crystal, symmetry, system, functional, remark, result, experiment
FePt2Co, Pmmm, -, PBEsol, -, average volume per atom 13 Å³/atom, -
Ga5P2As3, Imm2, -1% uniaxial strain along [010], GLLB-SC, -, calculated energy band gap 1.8 eV, "unstrained GaAs0.6P0.4 (alloy, F-43m): band gap 1.91 eV (300 K)"
HfNiSi2, "Pmn21, no. 31", -, PET-OMat-S (machine-learned potential), -, shear modulus (VRH average) 55.03 GPa; Young's modulus (Voigt–Reuss–Hill average) 146.6 GPa, -
wurtzite AlN, P63mc, +1.12% shear strain between [1-100] and [0001], WC, -, calculated energy band gap 4.2 eV, "unstrained AlN (2H, P63mc): band gap 6.2 eV (direct)"
ThAl4C4, "I4/m, no. 87", -, r2SCAN, -, E_form -0.4 eV atom⁻¹, -
Ge4SSe2Te, "Pm, no. 6", under uniaxial strain of +3.6% in the [100] direction, LDA, -, calculated lowest direct band-gap energy E_dir 0.795 eV, -
HfGe2SiO8, "Pmmm, no. 47", -, PBEsol, -, E_form -2.4 eV atom⁻¹, -
SnBi2Se2S, "Imm2, no. 44", under uniaxial strain of -0.5% in the [010] direction, PBE, -, average volume per atom 27 Å³/atom, -
TiCo2Al, "P4/mmm, no. 123", under uniaxial strain of -1.6% in the [001] direction, SCAN, -, DOS within ~0.2 eV of EF 0.657 states/eV per atom; average Fermi velocity 3.079 10⁵ m/s, -
BaCa2PbO, P4/mmm, -, WC, -, E_form -1.6 eV atom⁻¹, -
ScBiFe2O6, "R3, no. 146", -, PET-OMat-S (machine-learned potential), -, average volume per atom 12 Å³/atom, -
Bi2Ga2Al2Se9, Pbam, -, PBE+D3(BJ), -, hole effective mass mh* harmonically averaged over directions 1.622 m_e, -
Nb3VO8, Cmmm, -2% uniaxial strain along [010], PBEsol, not the ground state, average volume per atom 11 Å³/atom, -
Cd2SnGeO6, "R3, no. 146", "under biaxial strain of +2.4% in the (0001) plane, other dimensions fixed", LDA, -, hole effective mass mh* harmonically averaged over directions 2.859 m_e, -
TlHF2, "P4/mmm, no. 123", lattice parameters set to InHF2 values, PBE, -, DOS within ~0.2 eV of EF 0.073 states/eV per atom, -
Y2Ge2Te5, "P3m1, no. 156", "P3m1 chemical order, 43% hetero-pairs", PET-MAD-S 1.6 (machine-learned potential), doubtful: it includes the strain energy of another functional's geometry, energy difference ΔE with respect to the P-3m1 arrangement having 29% dissimilar-atom pairs 11.39 meV per atom, -
MgCdZn2O4, "P3m1, no. 156", (11-20) in-plane biaxial strain of -1%, PBEsol, -, hole effective mass mh* harmonically averaged over directions 0.620 m_e; strain energy 1.393 meV per atom; mean in-plane normal stress in the tension-positive convention -1.557 GPa, -
InAl2BSb4, "P3m1, no. 156", -, PBE, -, "crystal density 4.820 g/cm3; mean nearest-neighbour (NN) spacing 2.575 Å; cell length a 4.295 Å; lattice parameter c 14.38 Å; ⟨dNN⟩ (In site, 4-fold coordination) 2.785 Å", -
Sc2Ge2Te5, P-3m1, -, LDA, -, E_form -0.7 eV atom⁻¹, -
Pb2SnO4, P42/mbc, at 4 GPa, HSE06@PBE, -, calculated lowest direct band-gap energy E_dir 3.175 eV, -
NiAs-type MnSb, -, -, LAK, -, net spin moment 1.8 μ_B/atom, "saturation moment per atom 1.75 μB (NiAs type, extrapolated to 0 K)"
TaNbWC3, "P3m1, no. 156", under uniaxial strain of -0.75% in the [0001] direction, r2SCAN, -, cell length a 3.146 Å; lattice parameter c 7.621 Å; crystal density 12.55 g/cm3; mean nearest-neighbour (NN) spacing 2.205 Å; minimum first-shell distance around W 2.182 Å; longest W–neighbour distance in the first coordination sphere 2.202 Å, -
BaSrCd4Si4, Cm, -, PBEsol, -, minimum first-shell distance around Si 2.452 Å; longest Si–neighbour distance in the first coordination sphere 2.776 Å, -
Si6C5Ge, "Cm, no. 8", under uniaxial strain of -0.8% in the [001] direction, LDA, -, calculated energy band gap 0.0 eV, -